Simulation summary

When the ordered Mg₀.₂₅Zn₀.₇₅O (010) surface in Cm (film thickness 4.9 Å) is calculated with PBE+D3, the electron affinity is 3.87 eV.
When the (101) surface of Bi₂O₂Se (bismuth oxyselenide) in I4/mmm (film thickness 7.5 Å) is calculated with HSEsol, the electron affinity is 2.92 eV.
When a two-dimensional (2D) nanosheet of BiSbS₃ in Cm (1 monolayer) is calculated with PBE+D3(BJ) (remark: doubtful), the electron affinity is 5.07 eV.
When the BaAg₂S₂ (112̄0) surface in P3̄m1 (film thickness 8.8 Å) is calculated with HSE06@PBE, the electron affinity is 2.78 eV.
We ran WC on the (100) surface of PdSeS in Pca21 (11.7 Å film) and found that its electron affinity is 4.59 eV.
We ran PBEsol on the (110) surface of zinc-blende ZnSe in F-43m (4.0 Å film) and found that its electron affinity is 3.36 eV. As measured, it has an electron affinity of 4.12 eV ((110) face, photoemission ionisation energy minus band gap).
When the In₃PAs₂ (100) surface in I4̄m2 (film thickness 8.5 Å) is calculated with HSE06, the electron affinity is 3.76 eV.
When the NaCl-type barium oxide (001) surface (film thickness 14.0 Å) is calculated with PBE, the electron affinity is 1.02 eV. As measured, BaO (Fm-3m) has an electron affinity of 1 eV (single crystal, approximate value, optical).